Calculated properties

| Crystal | Symmetry | expt. | Theory | Result |
|---|---|---|---|---|
| monoclinic Fr2SiS3 | C2/m | - | r2SCANh | total magnetic moment per atom 0.00 μB/atom |
| cubic Ra3Bi4O12 | Im-3m | - | r2SCAN | E_f -1.68 eV/atom |
| FrAcSeBr2 | Pnma | - | HSE06 | calculated Eg^dir 3.68 eV |
| orthorhombic LiGaO2 | Pmc2_1 | - | r2SCAN | E_f -2.21 eV/atom |
| orthorhombic CaMgIn | Pnma | - | PBE | volume per atom 27.9 Å³ per atom |
| tetragonal PbGd2O2 | I4/mmm | - | r2SCAN | shear elastic modulus 33 GPa; modulus of elasticity in tension 85 GPa |
| orthorhombic CsMnCrF6 | Imma | - | r2SCAN+U | total magnetic moment per atom 0.00 μB/atom |
| Sr2CoMnO5 | Ima2 | - | r2SCAN | total magnetic moment per atom 0.00 μB/atom |
| triclinic Co2F7 | P-1 | - | HSE06 | Heyd–Scuseria–Ernzerhof (HSE06) energy gap Eg 2.34 eV |
| monoclinic CsNbI4Cl2 | C2 | - | r2SCAN | high-frequency dielectric constant ε∞ (r2SCAN) 4.36 |
| monoclinic K2Mo3O10 | C2/c | volume 16.02 Å³/atom (diffraction) | r2SCAN | volume per atom 16.3 Å³ per atom |
| Cs3Fe3O4F4 | P-4 | - | r2SCAN+rVV10 | volume per atom 21.0 Å³ per atom |
| triclinic MnPO4·6H2O | P1 | - | r2SCAN | density 2.25 g cm⁻³; signed distance to the hull of all other phases (positive above) 41 meV/atom; E_coh 3.96 eV/atom |
| tetragonal LiGdCl4 | I4_1/a | - | PBE | total magnetic moment per atom 1.17 μB/atom |
| FeRuF6 | R-3 | - | r2SCAN+rVV10 | density 4.71 g cm⁻³; E_coh 4.36 eV/atom |
| IrSbP | P21/c | - | r2SCAN | energy released on O2 uptake 5.17 eV per molecule; relative mass taken up as O2 in the first step 10.0 % |
| Ca2Pd2Ge | Fdd2 | - | r2SCAN | density 5.68 g cm⁻³; signed distance to the hull of all other phases (positive above) -17 meV/atom; E_coh 4.07 eV/atom; DOS at the Fermi level 0.22 per eV per atom |
| orthorhombic Cd3SnAs2Te2 | Pmc2_1 | - | PBEsol | E_f -0.18 eV/atom |
| hexagonal Lu2Hf2BS3 | P6_3/mmc | - | PBE | density 9.45 g cm⁻³; signed distance to the hull of all other phases (positive above) 33 meV/atom; E_coh 6.02 eV/atom; DOS at the Fermi level 0.45 per eV per atom |
| rhombohedral GeP | R3m | GeP (tetragonal high-pressure phase (distorted NaCl), quenched, I4mm): density 4.9 g/cm³ (X-ray density) | r2SCAN+D4 | density 4.23 g cm⁻³; signed distance to the hull of all other phases (positive above) 85 meV/atom; DOS at the Fermi level 0.13 per eV per atom |
| monoclinic Cs2RbSrBr5 | P2_1 | - | r2SCAN | volume per atom 39.8 Å³ per atom |
| hexagonal HfMnGe | P-62m | - | r2SCAN | E_f -0.63 eV/atom |
| α-TiO | - | - | PBE | shear elastic modulus 107 GPa; modulus of elasticity in tension 271 GPa |
| Ac2ThTe4 | I-42d | - | r2SCAN+rVV10 | density 8.54 g cm⁻³; signed distance to the hull of all other phases (positive above) 106 meV/atom; E_coh 5.07 eV/atom; DOS at the Fermi level 0.94 per eV per atom |